DFT results

With HSE, we obtain for Ge2HfTiO6 (Fm-3m, cubic) (using the Sn2HfTiO6 cell parameters) a theoretical E_gap of 2.76 eV.
Calculations on PbAlS2F (P4/mmm, tetragonal) (+6.75% [001]/[100] shear strain) with HSE06@PBE yield a theoretical E_gap of 1.00 eV.
With SCAN, we obtain for Hg5S3Se2 (R3m, rhombohedral) ((0001) in-plane biaxial strain of +2%) a theoretical E_gap of 0.00 eV.
Calculations on SnSi2 (Cm) with LAK yield a theoretical E_gap of 0.48 eV.
Calculations on Sn3SiO8 (Cmmm, orthorhombic) ((100) biaxial strain, ε_∥ = +3%, ε_⊥ = 0) with PBE+D3(BJ) (remark: doubtful: the gap is so narrow that the bands may be crossed or inverted) yield a theoretical E_gap of 0.13 eV.
Experimentally, Pb2ScNbO6 (alloy, Pm-3m) has a band gap of 3.2 eV (optical absorption edge). With GGA-PBEsol, we obtain for the lead scandium niobium oxide Pb2ScNbO6 (P4/mmm, tetragonal) a theoretical E_gap of 1.40 eV.
In the lab, WS2 (layered van der Waals crystal, P63/mmc) shows a band gap of 1.4 eV (300 K, ionic liquid-gated ambipolar transistor transfer curves). Calculations on WS2 (P63/mmc) (+2.4% biaxial strain in the (0001) plane) with MS2 yield a theoretical E_gap of 0.82 eV.
With GGA-PBE, we obtain for the gallium aluminum antimonide GaAl2Sb3 (P3m1, trigonal) a theoretical E_gap of 0.39 eV.